First-principles data

## Mg5PbBi2 (P-3m1), compare: mixture
LDA results
volume in LDA: 26.85 Å³ per atom
formation energy in LDA: -0.180 eV per atom

## Cs2Mn3Te4 (Ibam), compare: mixture
LDA results
volume in LDA: 30.01 Å³ per atom
formation energy in LDA: -0.389 eV per atom
largest moment on an atom in LDA: 3.64 μB
measured: volume 35.18 Å³/atom (108 K, diffraction)

## strontium metatantalate (P4/mmm), compare: structure
LDA results
volume in LDA: 13.29 Å³ per atom
formation energy in LDA: -3.345 eV per atom
measured: SrTa2O6 (Pnma): volume 13.12 Å³/atom (diffraction)

## KCdAs (P6_3/mmc), compare: structure
LDA results
volume in LDA: 27.58 Å³ per atom
formation energy in LDA: -0.413 eV per atom